Simulation summary

- zinc-blende cadmium(II) selenide [F-43m]: evGW0 from r2SCAN minimum vertical QP gap in eigenvalue-only self-consistent GW with fixed W (evGW0) 1.79 eV; vs experimental value: band gap 1.7 eV (sphalerite, 300 K, direct)
- rhombohedral MgHfN2 [R-3m]: evGW0 from r2SCAN minimum vertical QP gap in eigenvalue-only self-consistent GW with fixed W (evGW0) 3.71 eV
- orthorhombic Li3AgS2 [Ibam]: evGW0 from r2SCAN minimum vertical QP gap in eigenvalue-only self-consistent GW with fixed W (evGW0) 3.80 eV
- orthorhombic magnesium silicon nitride [Pna21]: evGW0 from r2SCAN minimum vertical QP gap in eigenvalue-only self-consistent GW with fixed W (evGW0) 6.94 eV; vs experimental value: MgSiN2 (Pna21): smallest direct gap 6.35 eV (film, optical transmittance)